Computed values

- KO3Ru (P21/c): r2SCAN (remark: doubtful) largest spin moment on one atom 0.638 μB
- LiMnAs (P4/nmm), +0.5% biaxial strain in the (100) plane: LDA largest spin moment on one atom 3.527 μB; vs experiment: LiMnAs (P4/nmm): ordered moment = 3.72 μB (for Mn, at 1.6 K, by neutron diffraction, on a powder)
- C15 Al2Er, (001) in-plane biaxial strain of +2.4%, no out-of-plane cell relaxation: PBEsol largest spin moment on one atom 2.472 μB, mean in-plane stress, positive in tension 3.517 GPa; vs experiment: unstrained Al2Er (Fd-3m): ordered moment = 8.8 μB (for Er, neutron diffraction)
- GdI3O9 (P21/c): PBEsol+SOC largest spin moment on one atom 6.749 μB, largest orbital moment on one atom, in size 0.015 μB
- C14H24CoN2O15As4 (C2/c): PBEsol+SOC largest spin moment on one atom 2.569 μB, largest orbital moment on one atom, in size 0.233 μB
- CuMn2Se4 (Fd-3m), ++−− spin pattern: HSE06 largest spin moment on one atom 3.798 μB
- Cl2CuH4O4Pb2 (P4mm): SCAN largest spin moment on one atom 0.697 μB
- γ-MnS, parallel spin alignment: r2SCAN largest spin moment on one atom 4.310 μB; vs experiment: MnS (wurtzite, P63mc): ordered moment = 5 μB (for Mn)
- Cr2FeO6Sc (R3): LAK (remark: not the ground state) largest spin moment on one atom 4.170 μB
- KCuGaF6 (C2): PBEsol+U largest spin moment on one atom 0.853 μB
- NpSO5, sheet, +2.4% biaxial strain in its plane: N12 largest spin moment on one atom 1.115 μB
- CsK2MnSe4 (I-42m): mBJ largest spin moment on one atom 1.936 μB
- CsI3Ti (P63/mmc), (10-10) biaxial strain, ε = +1%: HSE06 largest spin moment on one atom 1.544 μB
- CeAg3As2 (P-3m1), on the lattice of CeAg3Sb2: HSE06 largest spin moment on one atom 0.991 μB
- NpCl4 (I41/amd): PBEsol largest spin moment on one atom 2.927 μB
- Mg6MnO8 (Fm-3m), -0.5% uniaxial strain along [001]: PBEsol largest spin moment on one atom 2.747 μB, magnetocrystalline anisotropy (positive for an easy axis) 0.000 meV/atom, magnetocrystalline anisotropy per volume (positive for an easy axis) -0.001 MJ/m³, energy relative to the unstrained cell 0.209 meV/atom, uniaxial stress, positive in tension -1.203 GPa
- Y2MnS4 (Cmc21), spins alternating (001) planes: r2SCAN largest spin moment on one atom 4.371 μB
- C6Cs2FeMnN6 (Fm-3m): vdW-DF-cx largest spin moment on one atom 4.413 μB
- HoSCl (Pmmn): r²SCANh largest spin moment on one atom 3.931 μB
- BaI4V (P2/m), two-up, one-down spin sequence: r²SCAN+D3(BJ) largest spin moment on one atom 2.566 μB, energy relative to the parallel start -0.390 meV per V atom
- Ba2MnO6Pb (P-3m1), two-up, one-down spin sequence: HSE06 (remark: doubtful: differences from other cells or methods may come from unequal k-meshes, smearings or other settings) largest spin moment on one atom 2.975 μB
- hexagonal Gd2O3 (P-3m1), +0.5% biaxial strain in the (10-10) plane: r2SCAN largest spin moment on one atom 6.752 μB, energy relative to the unstrained cell 0.207 meV/atom, mean in-plane stress, positive in tension 0.692 GPa
- AlMn2S8V3 (R-3m): r²SCAN+rVV10 largest spin moment on one atom 4.207 μB
- Br4LiV (P2/m), two-up, one-down spin sequence: r²SCAN+rVV10 largest spin moment on one atom 1.813 μB, energy relative to the parallel start -2.152 meV per V atom